[r2SCAN+rVV10] LiAuI2 [P3221]: mean atomic volume = 32.1 A^3/atom
[r²SCAN] ThCr2Si2-type BaCu2S2: mean atomic volume = 19.1 A^3/atom; vs measured: BaCu2S2 (Pnma): volume 19.51 Å³/atom (diffraction)
[r²SCAN] EuSiO3 [Pm-3m]: mean atomic volume = 9.9 A^3/atom
[r2SCAN+U+rVV10] vanadyl hydroxide [C2/c, No. 15]: mean atomic volume = 8.3 A^3/atom
[r2SCAN+U] CaF5KMo [Pmmm, No. 47]: mean atomic volume = 20.2 A^3/atom
[PBE] ErFe2Si2 [I4/mmm, No. 139]: mean atomic volume = 14.7 A^3/atom
[r²SCAN] Li2MnFe2O5 [P1]: mean atomic volume = 11.2 A^3/atom
[r2SCAN+U] Co2F10Mn3 [C2/m, No. 12]: mean atomic volume = 12.3 A^3/atom
[r²SCAN] FeMnN4Sr4 [Cm, No. 8]: mean atomic volume = 18.2 A^3/atom
[r²SCAN] HfMoO5 [P2_1/c, No. 14]: mean atomic volume = 12.4 A^3/atom
[r2SCAN+U] CrF5Hg [C2/c, No. 15]: mean atomic volume = 14.1 A^3/atom
[r²SCAN] HfN2Ta [P6_3/mmc, No. 194]: mean atomic volume = 11.1 A^3/atom